DFT results

At the PBEsol level, Mn2O3 in Ia-3 shows a net spin moment of 1.60 μB/atom.
At the LDA (VWN) level, PtCo₃Rh in No. 160 shows a net spin moment of 1.12 μB/atom.
At the PBE+D3(BJ) level, PtTiS₄ in No. 164 shows a lowest Γ-point phonon frequency excluding acoustic modes (imaginary reported as negative) of 46.41 1/cm.
At the GW (G0W0 from PBE) level, layered hexagonal AlN in P63/mmc (+1.5% biaxial strain in the (10-10) plane) shows a theoretical bandgap of 4.54 eV. Experiment gives unstrained AlN (P63mc) a band gap of 6.28 eV.
According to RPBE, SiC in No. 194 has an atomic volume of 8.7 Å³ per atom. As measured, SiC (51-layer polytype, R3m) has a volume of 10.34 Å³/atom (diffraction).
According to PBE+D3(BJ), gamma-In₂S₃ in No. 164 has a lowest Γ-point phonon frequency excluding acoustic modes (imaginary reported as negative) of -90.34 1/cm.
At the PET-OMAD-S (machine-learned potential) level, Zn₃MgO₄ in No. 156 (ε_biax = -2% in the (0001) plane) shows an atomic volume of 11.6 Å³ per atom.
According to PBE, WMnS2Se2 in P3m1 has a DOS near EF (about ±0.2 eV) of 0.375 states/eV per atom, a spin polarization around the Fermi energy of 61.41 % and a largest on-site spin moment of 1.520 μB.